{"formula": "monoclinic Ca₂SiB₂O₇", "sg": "No. 15", "xc": "r2SCAN", "V/N [Å^3/atom]": 10.1, "observed": "Ca2SiB2O7 (P-421m): volume = 10.19 Å³/atom (diffraction)"}
{"formula": "cubic Ac₂CuNiO₆", "sg": "No. 225", "xc": "r2SCAN", "mass per unit volume [g/cc]": 9.41, "ΔE vs. competing phases [meV atom⁻¹]": -7, "cohesive energy per atom [eV per atom]": 5.65, "electronic density of states at the Fermi level N(EF) [per eV per atom]": 0.13}
{"formula": "cubic Li₄Fe₃O₈", "sg": "No. 213", "xc": "r2SCAN+U", "magnetic moment [μB/atom]": 0.00}
{"formula": "tetragonal ZrMnNi₂Sb₂", "sg": "No. 122", "xc": "r2SCAN", "magnetic moment [μB/atom]": 0.00}